Within HSE06 hybrid DFT, ZnN6 (C2) (remark: doubtful) is found to have a b-axis lattice constant of 5.781 Å.

GaIn7S8 (Pm) was studied in r2SCAN meta-GGA, where its b-axis lattice constant equals 7.840 Å, its c equals 10.51 Å and its interaxial angle β in the conventional cell equals 90.33 deg.

Experiment gives GaPtSc (Pnma) a = 6.308, b = 4.334, c = 7.514 Å (Guinier powder XRD, on the paper's own axes). Within r2SCAN meta-GGA, GaPtSc (Pnma) is found to have a b-axis lattice constant of 4.325 Å and a c of 7.510 Å.

Within rVV10, PtTeS4 (P-1) (remark: doubtful) is found to have a b-axis lattice constant of 6.660 Å.

The point defect Cl_{I} in ZrIBr2 (Ama2) (site fraction 1/8) was studied in r²SCAN+D3(BJ), where its b-axis lattice constant equals 6.844 Å, its c equals 12.40 Å and its average distance from the dopant site to its 2 nearest neighbors equals 2.576 Å.

Nb2Mo2C3 (C2/m) was studied in r2SCAN meta-GGA, where its b-axis lattice constant equals 3.117 Å.

Within r²SCAN+D3(BJ), Sn2Cd3MgO6 (Pm) is found to have a b-axis lattice constant of 3.321 Å and a c of 8.591 Å.

The point defect F_{N} (next to 1 C) in copper(I) dicyanamide (Cmcm) (4.17% F-doped) was studied in r²SCAN+D3(BJ), where its b-axis lattice constant equals 5.933 Å and its mean separation between the doped site and its nearest neighbour (NN) equals 1.558 Å.